First-principles data

Task: estimate the hybrid DFT (HSE06) result for rhombohedral In3AlAsSb3 (R3m).
Answer: ΔH_f -0.25 eV/atom

Q: What does DFT (r2SCAN) give for trigonal ScInW2O8 (P-3m1) (at 6 GPa)?
A: The lowest ω_opt(Γ) (< 0 if imaginary) is -76.64 cm-1, the average high-frequency dielectric constant is 3.824, the isotropically averaged refractive index n(λ → ∞) is 1.955 and the signed birefringence (n_ε − n_ω) is -0.120.

Q: What does DFT (r2SCAN) give for orthorhombic Hf3NbNi2 (Fmm2)?
A: The average DOS within approximately ±0.2 eV of the Fermi level is 0.882 states/eV per atom.

Q: What does PET-OMAD-S (machine-learned potential) give for CsCl-type ScRh?
A: The V/N is 16.1 Å³ per atom.
Experimentally, ScRh (Pm-3m) has a volume of 16.45 Å³/atom (diffraction).